DFT results

## Mg$_2$ZrSn$_2$Se$_8$ (P2$_1$2$_1$2$_1$, orthorhombic)
r2SCAN meta-GGA results
cell volume per atom: 26.3 Å^3/atom

## Cd$_2$Nb$_2$O$_7$ (cadmium pyroniobate) (I-42d, tetragonal)
HSEsol results
cell volume per atom: 12.4 Å^3/atom
observed: Cd2Nb2O7 (Fd-3m): volume = 12.67 Å³/atom (diffraction)

## KLaFe$_2$Co$_2$As$_4$ (P-4m2, tetragonal)
r2SCAN meta-GGA results
cell volume per atom: 19.8 Å^3/atom

## BeAl2O4 (P-3m1)
r2SCAN meta-GGA results
cell volume per atom: 8.2 Å^3/atom
observed: BeAl2O4 (Pnma): volume = 8.14 Å³/atom (diffraction)

## Ca4Mg3Ag2Cd3As8 (P3m1)
r2SCAN meta-GGA results
cell volume per atom: 23.3 Å^3/atom

## Zn$_2$Ti$_3$Se$_2$S$_6$ (P4$_3$32, cubic)
r2SCAN+rVV10 results
cell volume per atom: 20.4 Å^3/atom

## Ca3Ni2GeSi3O15 (C2/c)
r2SCAN meta-GGA results
cell volume per atom: 10.7 Å^3/atom

## LiSr$_2$IrO$_6$ (I4/m, tetragonal)
r2SCAN meta-GGA results
cell volume per atom: 12.1 Å^3/atom

## warwickite-type MgInO(BO$_3$)
r2SCAN meta-GGA results
cell volume per atom: 10.7 Å^3/atom

## titanium dioxide-OI (Pbca, orthorhombic)
r2SCAN meta-GGA results
cell volume per atom: 9.6 Å^3/atom
observed: volume = 10.72 Å³/atom (diffraction)

## LaCu$_3$Se$_3$ (Pnma, orthorhombic)
HSE06+D3 results
cell volume per atom: 18.8 Å^3/atom

## BiTe2 (P-3m1)
r2SCAN meta-GGA results
cell volume per atom: 33.9 Å^3/atom

## MnCoAs (Pnma, orthorhombic)
r2SCAN meta-GGA results
cell volume per atom: 13.3 Å^3/atom

## Ba2V2Te2O11 (P21/m)
r2SCAN meta-GGA results
cell volume per atom: 16.3 Å^3/atom
observed: volume = 16.18 Å³/atom (293 K, diffraction)

## Hf$_2$Ta$_4$Os$_2$Rh$_5$Sb$_5$Te$_2$ (C2, monoclinic)
r2SCAN meta-GGA results
cell volume per atom: 20.8 Å^3/atom

## TlCaPb$_2$SnV$_3$O$_{12}$ (P-1, triclinic)
HSE06 hybrid DFT results
cell volume per atom: 18.0 Å^3/atom

## Li$_2$SnTeO$_6$ (R3, rhombohedral)
r2SCAN+rVV10 results
cell volume per atom: 10.2 Å^3/atom
observed: Li2SnTeO6 (Pnn2): volume = 10.89 Å³/atom (diffraction)

## ZrFeSb (F-43m, cubic)
r2SCAN meta-GGA results
cell volume per atom: 19.6 Å^3/atom

## CaY$_5$Al$_2$ (I4/mmm, tetragonal)
r2SCAN meta-GGA results
cell volume per atom: 27.9 Å^3/atom

## LiTb$_4$Ni (F-43m, cubic)
r2SCAN meta-GGA results
cell volume per atom: 25.9 Å^3/atom

## Co$_3$Pt$_5$ (Cmmm, orthorhombic)
r2SCAN meta-GGA results
cell volume per atom: 14.0 Å^3/atom

## W2Ni2B2H (Amm2), no spin
r2SCAN meta-GGA results
cell volume per atom: 9.2 Å^3/atom

## La$_3$CuO$_6$ (P2/m, monoclinic)
r2SCAN+U+rVV10 results
cell volume per atom: 14.7 Å^3/atom

## Ba3PdV4(PO4)8 (P1)
HSE06 hybrid DFT results
cell volume per atom: 14.0 Å^3/atom

## Na$_4$W$_5$S$_{20}$ (P1, triclinic)
r2SCAN+rVV10 results
cell volume per atom: 22.1 Å^3/atom

## K$_3$TbBr$_6$ (P2$_1$/c, monoclinic)
r2SCAN+rVV10 results
cell volume per atom: 34.6 Å^3/atom

## Hf3TaSn2B6 (P3m1)
r2SCAN meta-GGA results
cell volume per atom: 12.9 Å^3/atom

## In$_{14}$NbTe$_{14}$ (P-1, triclinic)
r2SCAN+rVV10 results
cell volume per atom: 34.2 Å^3/atom

## RbNdS2 (P63mc)
r2SCAN meta-GGA results
cell volume per atom: 29.8 Å^3/atom
observed: RbNdS2 (R-3m): volume = 29.06 Å³/atom (293 K, diffraction)

## Ag$_2$CdGeTeSe$_3$ (Cm, monoclinic)
r2SCAN+rVV10 results
cell volume per atom: 27.2 Å^3/atom

## CdAl$_2$GeAs$_4$ (P-42m, tetragonal)
r2SCAN meta-GGA results
cell volume per atom: 24.0 Å^3/atom

## ZnIn4As4Te (I-4)
r2SCAN meta-GGA results
cell volume per atom: 28.5 Å^3/atom